## CsBiF6 (P3m1)
PBE0 results
theoretical band gap: 6.6 eV

## ZnRuGe (Fdd2)
r2SCAN meta-GGA results
energy of formation: -0.2 eV/atom

## RaSr2I6 (P31m)
a fit to the RPA's screening (on r²SCAN's bands) results
inverse range of the screening: 1.18 Å⁻¹

## InLaBr₄ (P2/c)
HSE06 hybrid DFT results
theoretical band gap: 3.2 eV

## spinel Rh₂MgO₄
DFT (PBE) results
theoretical least direct gap: 1.09 eV

## Li₄GeO₅ (Pm)
a learned potential, on a structure that the potential relaxed and DFT didn't results
volume by a learned potential, on a structure that it relaxed and DFT didn't: 8.26 Å³ per atom
formation energy by a learned potential, on a structure that it relaxed and DFT didn't: -1.953 eV per atom
energy above rivals by a learned potential, on a structure that it relaxed and DFT didn't: 108 meV per atom

## V₂O₅ (I2₁3)
r2SCAN meta-GGA results
density: 2.19 g/cm³
cohesive energy: 5.77 eV/atom
expt.: V2O5 (Pmmn): density 3.357 g/cm³, cohesive energy 5.6292 eV per atom (0 K)

## HgTl₄Se₃ (Ibam)
r²SCAN+rVV10 results
shear modulus: 10 GPa
Young's modulus: 27 GPa

## Li4TiS4 (I-42m)
r²SCANh results
band gap by r2SCANh: 3.38 eV

## Mn₂NiS₃ (P6₃/mcm)
r²SCAN+rVV10 results
spin polarisation of a current along its best direction: 0.0 %
largest altermagnetic splitting: 0.00 eV
mean altermagnetic splitting: 0.000 eV
lead of the best altermagnetic order over the best other: -12.4 meV per magnetic atom

## ScHF₄ (R3)
r2SCAN meta-GGA results
shear modulus: 13 GPa
Young's modulus: 32 GPa

## IrZnCsF₆ (Imma)
r2SCAN meta-GGA results
volume: 16 Å³/atom

## AlBaCsF₆ (F4̄3m)
r2SCAN meta-GGA results
volume: 16 Å³/atom

## TlInS2-III (P63/mmc)
r2SCAN meta-GGA results
energy of formation: -0.7 eV/atom

## LaAuAs (P63/mmc)
r2SCAN meta-GGA results
net moment: 0.0 μB/atom

## CoKAsO₄ (R3̄)
r2SCAN meta-GGA results
net moment: 0.0 μB/atom
expt.: saturation moment per atom 0.3143 μB (powder, in a saturating field, 2 K, SQUID magnetisation)